DFT results

r²SCAN gives the point defect Li_Mg in ordered Cs0.5K1.5MgPb in Pm, No. 6 (site fraction 1/8) a computed energy gap between occupied and unoccupied states of 0.000 eV.
HSE gives the (101) face of Ag1 Cu1 in P4/nmm, No. 129 (8.3 Å thick layer) an E_vac − E_F of 4.2 eV.
HSE gives the (11-20) face of C1 Hf1 N1 Nb1 in P3m1, No. 156 (6.2 Å thick layer) (remark: doubtful: it includes the strain energy of another functional's geometry) a surface energy of 3.1 J/m².
LDA gives a (100) thin film of C5 Ta2 Zr3 (film thickness ~14 Å, {211}-oriented with respect to the parent cubic axes, Mo in place of the outermost Ta) a mean density of states in a window of roughly ±0.2 eV centred on E_F of 0.352 states/eV per atom.
LDA predicts that In1 Ni2 Sc1 in Fm-3m, No. 225 has a mean density of states in a window of roughly ±0.4 eV centred on E_F of 0.632 states/eV per atom.
LDA predicts that beta-ZnP2 in P21/c, No. 14 has a computed maximum bandgap in the neighbourhood of the Fermi energy of 0.654 eV and a computed energy gap between occupied and unoccupied states of 0.654 eV. As measured, it has a band gap of 1.6 eV (a direct gap, at an unstated temperature, from exciton absorption spectra).
r²SCAN gives the point defect Lu_Sr in alpha-Sr2VO4 (site fraction 1/10) a mean density of states in a window of roughly ±0.4 eV centred on E_F of 0.223 states/eV per atom, a spin polarization near the Fermi level of 95.99 %, a net spin magnetic moment per cell of 6 μB and a maximum spin magnetic moment on a single atom of 1.173 μB.
HSEsol gives the (10-10) face of Ni3 Ta2 Zn1 in P63/mmc, No. 194 (4.2 Å thick layer) an E_vac − E_F of 4.1 eV.
MACE-MPA-0 (machine-learned potential) gives Co8 W1 in I4/mmm, No. 139 a mean atomic volume of 11 Å³ per atom.
SevenNet-0 (machine-learned potential) predicts that the point defect Cu_Pt in Ag1 Nb6 Pt1 in Pm-3, No. 200 (site fraction 1/4) has a substitutional energy of 2.1 eV.
LDA gives N4 Y1 Zr3 in Pm-3m, No. 221 a mean density of states in a window of roughly ±0.4 eV centred on E_F of 0.298 states/eV per atom.
GGA-PBEsol predicts that In substituting for Pd in PdSe2 in Pa-3 (1 in 8) has a mean density of states in a window of roughly ±0.4 eV centred on E_F of 0.559 states/eV per atom.
HSE predicts that the (0001) face of In3 Mg2 in R-3m, No. 166 (12.2 Å thick layer) has an E_vac − E_F of 4.1 eV.
r²SCAN gives Co1 Sn2 Ta6 in P31m, No. 157 a mean density of states in a window of roughly ±0.4 eV centred on E_F of 0.570 states/eV per atom.
HSE predicts that ordered Hf0.5Zr0.25Ti0.25O2 in Imm2, No. 44 has a computed VBM–CBM gap of 4.2 eV.
GGA-PBEsol predicts that Fe2 Ni4 Pt3 in C2/m, No. 12 has a ν_VRH of 0.319, a longitudinal sound velocity v_l (polycrystalline) of 5.093 km s⁻¹, a S-wave velocity of the polycrystalline material of 2.624 km s⁻¹ and a Debye temperature Θ_D from the average sound velocity of 379.0 K.